First-principles data

Mg2NaRbSb2 in P4mm, No. 99 by HSE06 hybrid DFT => computed smallest direct gap 1.530 eV
In3BP3Sb in Amm2, No. 38 by HSEsol+SOC => computed smallest direct gap 0.808 eV
ThRbCsGeS4 in P2/m, No. 10 by DFT (PBEsol) => computed smallest direct gap 1.910 eV
Al2NP in P3m1, No. 156 by r2SCANh => computed smallest direct gap 0.742 eV
lead hafnium oxide in R3m, No. 160, at p = 10 GPa by optB88-vdW => computed smallest direct gap 2.747 eV; vs experiment: PbHfO3 (perovskite, Pbam) at ambient pressure: band gap 3.4 eV (optical measurement)
GaAlLi2I8 in C2, No. 5 by MVS => computed smallest direct gap 3.729 eV
GaAlN2 in P4/nmm, at 10 GPa by DFT (PBEsol) => computed smallest direct gap 2.517 eV
indium pyrosilicate in C2/m, No. 12, +1% [001] uniaxial strain by DD-PBE0 => computed smallest direct gap 6.191 eV
Be5Pt in F-43m, -2.4% biaxial strain in the (001) plane by HSE12 => computed smallest direct gap 1.167 eV
Ga2S2Te in Cc, No. 9, +3% [100] uniaxial strain, lateral dimensions fixed by HSE06 hybrid DFT => computed smallest direct gap 2.648 eV, energy relative to the unstrained cell 3.430 meV/atom, uniaxial stress, positive in tension 1.323 GPa
TiSi2C3 in P3m1, No. 156, at p = 5 GPa by GW (G₀W₀@PBE) => computed smallest direct gap 1.855 eV
Ca6GeO8 in Fm-3m, on the lattice of Sr6GeO8 by HLE17 => computed smallest direct gap 3.247 eV
LaInTe2 in R3m, No. 160 by HSE06 hybrid DFT => computed smallest direct gap 2.009 eV, hole mass (harmonic mean over directions) 0.224 m_e
fluorite CdF2 in Fm-3m, -2.25% uniaxial strain along [111], other dimensions held by DFT (PBEsol) => computed smallest direct gap 3.366 eV; vs experiment: unstrained CdF2 (Fm-3m): smallest direct gap 8.7 eV
AlGaSSe2 in Cc, No. 9, (001) in-plane biaxial strain of -1.5% by HSE06 hybrid DFT => computed smallest direct gap 3.275 eV, energy relative to the unstrained cell 2.745 meV/atom, mean in-plane stress, positive in tension -1.253 GPa
BeZn4SSe4 in R3m by MN15 => computed smallest direct gap 4.144 eV
SrNa2SiO4 in I-42m, No. 121 by SCAN => computed smallest direct gap 5.000 eV
ordered Ga0.25Al0.75As in I-42m, No. 121 by HSE06@PBE => computed smallest direct gap 2.088 eV; vs experiment: Ga0.25Al0.75As (alloy, F-43m): smallest direct gap 2.42 eV (300 K, Schottky barrier photoresponse)
AlGaIn3N5 in R3m, No. 160 by HSE06 hybrid DFT => computed smallest direct gap 1.143 eV, hole mass (harmonic mean over directions) 0.363 m_e
BiCuHfS4 in Imma by AM05 => computed smallest direct gap 0.580 eV
yttrium vanadate in I41/amd, No. 141, (001) in-plane biaxial strain of -3% by DD-r2SCANH => computed smallest direct gap 5.479 eV; vs experiment: unstrained YVO4 (I41/amd): optical gap 4.0 eV (absorption edge, approximate)
NbCuF6 in Fm-3m, No. 225 by HSE06 hybrid DFT => computed smallest direct gap 2.381 eV
tetragonal zircon bismuth orthovanadate, +2.25% biaxial strain in (001), no Poisson relaxation by HSE06 hybrid DFT => computed smallest direct gap 4.151 eV, energy relative to the unstrained cell 9.782 meV/atom, mean in-plane stress, positive in tension 4.501 GPa
HgCl3 in C2, No. 5 by DD-r2SCANH => computed smallest direct gap 5.032 eV